WZrSi2, (010) film, about 10 Å thick (on the ordered crystal's own axes), with Hf for the outermost Zr by PBE -> mean distance to the nearest neighbour 2.519 Å, height between the outermost atoms 8.932 Å, distance from a replaced site to the nearest atom of the rest of the film 2.532 Å
alpha-gallia(0001) surface, slab thickness = 4.5 Å by revPBE -> electron affinity 3.7 eV [measured: Ga2O3 (C2/m): electron affinity = 4 eV (approximate)]
Cu3Au-type HfRh₃, molybdenum substituting for hafnium, 1 in every 8 substituted by PBEsol -> density of states within about 0.4 eV of the Fermi level 0.834 states/eV per atom
orthorhombic In₃Ga₂As₅(100) surface (space group Imm2), slab thickness = 4.2 Å by WC (remark: doubtful: it includes the strain energy of another functional's geometry) -> surface energy 0.5 J/m2
rhombohedral IrCo₂CuAl₄ (space group R3̄m), gold substituting for copper, 1 in every 4 substituted by PBEsol -> density of states within about 0.4 eV of the Fermi level 0.463 states/eV per atom, spin polarisation near the Fermi level -4.59 %, largest spin moment on one atom 0.169 μB
tetragonal Zr₂CO (space group P4/mmm), neutral zirconium vacancy (next to 4 C and 2 O), 32-site supercell by r²SCAN -> density of states within about 0.4 eV of the Fermi level 0.311 states/eV per atom
cubic Ni₂MnIn (space group Fm3̄m), neutral indium vacancy, vs. pure elements, 32 atoms/cell by PBE (remark: doubtful: it includes the strain energy of another functional's geometry) -> formation energy 1.7 eV
WZ indium monophosphide by PET-OMat-S (machine-learned potential) -> volume 26 Å³/atom [measured: InP (F-43m): volume = 25.41 Å³/atom (diffraction)]
Li6Sb2Se3S3 (space group P1) by PBEsol -> density 3.524 g/cm³, mean distance to the nearest neighbour 2.489 Å, lattice constant a 7.190 Å, lattice constant b 7.208 Å, lattice constant c 7.692 Å, mean distance from S to its 5 nearest neighbours 2.494 Å
cubic LaFe₄P₁₂ (space group Im3̄) by PBEsol (remark: doubtful) -> density of states within about 0.4 eV of the Fermi level 0.303 states/eV per atom
Cu₄S₃O, 2D sheet by PBE (remark: doubtful: the average over energy may be far from the value at the Fermi level itself, and can even change the other way) -> density of states within about 0.4 eV of the Fermi level 0.418 states/eV per atom
cubic calcium fluoride hydride(110) surface (space group F4̄3m), slab thickness = 11.6 Å by PBE -> ionization potential 4.9 eV
cubic palladium ditelluride (space group Pa3̄), bromine substituting for tellurium, 12.5% Br-doped by PBE -> lattice constant a 6.686 Å, mean distance from the doped site to its 4 nearest neighbours 2.915 Å, change in volume per atom -0.190 %
orthorhombic In₃GaPSb₃ (space group Pmm2), neutral antisite antimony on the phosphorus sublattice, vs. pure elements, 32 atoms/cell by PBE -> formation energy -0.1 eV
MgZnO2 (space group Cm), neutral Zn vacancy (site 2 of 3), 36-atom cell by PBEsol -> net spin moment of the cell 2 μB, largest spin moment on one atom 0.262 μB
tetragonal Hf₃WO₈ (space group P4̄m2) by r2SCAN+D3(BJ) -> formation energy -3.2 eV/atom
orthorhombic FeCoPt₂(110) surface (space group Pmmm), slab thickness = 4.4 Å by PBEsol (remark: doubtful: it includes the strain energy of another functional's geometry) -> surface energy 2.1 J/m2
trigonal Hf₂ZrCN₂ (space group P3̄m1) by PBEsol (remark: doubtful: it includes the strain energy of another functional's geometry) -> formation energy -1.8 eV/atom
tetragonal GeSi₂N₄ (space group I4̄2d), vanadium substituting for germanium, 1 in every 4 substituted by r²SCAN (remark: doubtful: it includes the strain energy of another functional's geometry) -> substitution energy -0.9 eV
trigonal FePtNi (space group P3m1) by EAM (force field) -> bulk modulus 170 GPa
trigonal AlGa₂N₃(101̄0) surface (space group P3̄m1), slab thickness = 5.2 Å by PBE -> surface energy 2.5 J/m2
orthorhombic Hf₂TiNb₂C₂N₃ (space group Imm2) by r2SCAN+rVV10 (remark: doubtful: it includes the strain energy of another functional's geometry) -> energy of mixing from Ti3Nb2C2N3 and Hf3Nb2C2N3 in the Imm2 structure 3.829 meV/atom
monoclinic HfTaSe₂Te₂ (space group Pm) by LDA -> density of states within about 0.2 eV of the Fermi level 0.457 states/eV per atom
chalcopyrite CuInS2 (space group I-42d), (110) surface, 3.9 Å film by PBEsol -> electron affinity 4.1 eV [measured: CuInS2 (chalcopyrite, I-42d): electron affinity = 4.04 eV]
villiaumite (sodium fluoride), zinc substituting for sodium, 1 in every 16 substituted by PBE (remark: doubtful) -> substitution energy 3.8 eV
tetragonal disodium tetrasulfide(110) surface (space group I4̄2d), slab thickness = 3.4 Å by PBE -> mean distance to the nearest neighbour 2.318 Å, distance between the film's outermost nuclei 4.616 Å, shortest distance between two atoms 2.057 Å
orthorhombic ZrPtNiSi₂ (space group F222) by PBE -> lattice constant a 5.465 Å, lattice constant b 5.460 Å, lattice constant c 10.10 Å, density 8.839 g/cm³, mean distance to the nearest neighbour 2.459 Å, mean distance from Pt to its 4 nearest neighbours 2.373 Å
Ba3HfZr2O9 (space group P4/mmm), Pb substituting for Ba (site 1 of 2), 1 in 6 by HSE06@PBE -> calculated widest gap near the Fermi level 5.112 eV, calculated gap between filled and empty levels 5.112 eV
TiNbCN (space group P-6m2), Mn substituting for Ti (next to 5 N), 16.7% Mn by r²SCAN (remark: doubtful) -> net spin moment of the cell 3.84 μB
B19 TiPt (space group Pmma) by MACE-MPA-0 (machine-learned potential) -> formation energy -0.9 eV/atom
Cs3Rb2Ca2As3 (space group Imm2) by AM05 -> formation energy -0.7 eV/atom
orthorhombic TiWO₅(100) surface (space group Pmn2₁), slab thickness = 7.6 Å by r²SCAN -> surface energy 0.6 J/m2